According to DFT (LDA), GaAlSbAs in Pmm2 has a volume per atom of 25 A^3/atom.

According to DFT-PBEsol, ordered TaW0.25Mo0.75 in Fmmm has a density of states within about 0.4 eV of the Fermi energy of 0.746 states/eV per atom and a ΔE relative to the Pmmm configuration of 0.603 meV atom⁻¹.

Experimentally, Xe (solid, Fm-3m) at ambient pressure has a refractive index of 1.49 (40 K). At the rVV10 level, Xe in Im-3m (at 1.5 GPa) shows an onset energy of strong light absorption (abs. coeff. 10/μm) of 6.770 eV, a reflectance (589 nm) of 8.128 %, an index of refraction n for 589 nm light of 1.798, an extinction coefficient at 589 nm of 0.000, an index of refraction n for 193 nm light of 2.352 and an extinction coefficient at 193 nm of 0.106.

At the DFT (LDA) level, MnIr3Al2 in P-3m1 (spins 90° spiral) shows a maximum atom-resolved spin moment of 3.369 μB.

According to v2-sregTM, Co2AgAl3 in P3m1 has a net magnetic moment μ of 0.6 μB per atom.

At the SCAN level, PtNi3Si2 in P-6m2 (at 4.5 GPa) shows a volume per atom of 11 A^3/atom.

At the LAK level, Al2Ga2N3As in P3m1 (-2.4% uniaxial strain along [0001]) shows a calculated VBM–CBM gap of 0.0 eV.

At the hybrid DFT (HSE06) level, Cs2NaSbClF5 in I4mm (on the lattice of Cs2NaFeClF5) shows a calculated VBM–CBM gap of 5.0 eV.

According to DFT-PBEsol, Mn8C in Fm-3m (remark: doubtful) has a volume per atom of 10 A^3/atom.

According to DFT-PBEsol, In2Al2N3Sb in R3m has a density of states within about 0.2 eV of the Fermi energy of 0.183 states/eV per atom.

At the PET-OMat-S (machine-learned potential) level, Ga5NSb4 in Imm2 shows a lowest optical phonon frequency at Γ (imaginary shown as negative) of -93.91 cm⁻¹.

According to BEEF-vdW, La3CeCu2O8 in Amm2 (at 2 GPa) has a spin polarisation of the electronic states near the Fermi level of 20.33 % and a maximum atom-resolved spin moment of 0.185 μB.

In experiments on BaSnO3 (perovskite, Pm-3m) at ambient pressure, the band gap is 3.1 eV. At the HSEsol level, BaSnO3 in Pm-3m (at 12 GPa) shows a calculated VBM–CBM gap of 3.3 eV.

According to SevenNet-l3i5 (machine-learned potential), Ca2Pb3O8 in C2/m has a formation energy of -1.6 eV atom⁻¹.

According to MACE-MPA-0 (machine-learned potential), Pb3S2Te in P-3m1 (P-3m1 order with 17% unlike pairs) has a volume per atom of 30 A^3/atom.

At the PBEsol+DMFT level, Fe4PtPdNi2 in Cmmm shows a maximum long-time d-shell magnetic moment in the paramagnetic phase of 2.381 μB and a max. d-shell μ_inst of 2.677 μB.

According to OFR2, mitrofanovite Pt3Te4 in R-3m (remark: doubtful: it includes the strain energy of another functional's geometry) has a formation energy of -0.4 eV atom⁻¹.

According to r²SCANh, MgPbSe2 in I-42d has a calculated smallest valence-to-conduction band gap at the same k-point of 2.448 eV.

At the EAM (force field) level, Pt3PdNi4 in P4mm shows a lowest optical phonon frequency at Γ (imaginary shown as negative) of 50.32 cm⁻¹.

According to hybrid DFT (HSE06), HfTiAsSb in P3m1 (P3m1 order with 38% unlike pairs) has a density of states within about 0.4 eV of the Fermi energy of 0.351 states/eV per atom.

At the DFT (LDA) level, HfPt6Ge6 in P6/mmm shows a density of states within about 0.4 eV of the Fermi energy of 0.580 states/eV per atom.

At the PET-OMat-S (machine-learned potential) level, CuLi8 in I4/mmm shows a volume per atom of 17 A^3/atom.

Measurements on PbSnO3 (Fd-3m) find a volume of 15.39 Å³/atom (diffraction). At the AM05 level, PbSnO3 in P4/mbm shows a volume per atom of 14 A^3/atom.

According to DFT-PBEsol, Ta4TiFe in C2/m has a density of states within about 0.2 eV of the Fermi energy of 1.071 states/eV per atom and a maximum atom-resolved spin moment of 0.272 μB.

At the DFT-PBEsol level, Pb5S2SeTe2 in I4mm (at 2 GPa) shows a volume per atom of 28 A^3/atom.

At the r²SCAN-L level, In3Se4 in R-3m (remark: doubtful: it includes the strain energy of another functional's geometry) shows a formation energy of -0.6 eV atom⁻¹.

According to G0W0+BSE, HgSnF6 in R-3 (on the lattice of HgVF6) has a lowest direct exciton binding energy of 1.095 eV and a n(589 nm) with excitonic effects of 1.587.

At the HSEsol level, Fr3HF2 in P-3m1 shows a CBM effective mass of 0.37 mₑ.

According to DFT (r2SCAN), CaGa2Se2Te2 in Cccm has a CBM effective mass of 0.34 mₑ.

According to DFT-PBEsol, Cs3KRb2O6 in Imm2 (+2.4% biaxial strain in the (001) plane) has a volume per atom of 24 A^3/atom.

According to hybrid DFT (HSE06), AgAl2S4 in P-42m has a density of states within about 0.2 eV of the Fermi energy of 0.478 states/eV per atom.

At the evGW0@PBEsol level, Rb2MgIBr3 in Immm (at 3 GPa) shows a calculated VBM–CBM gap of 6.0 eV.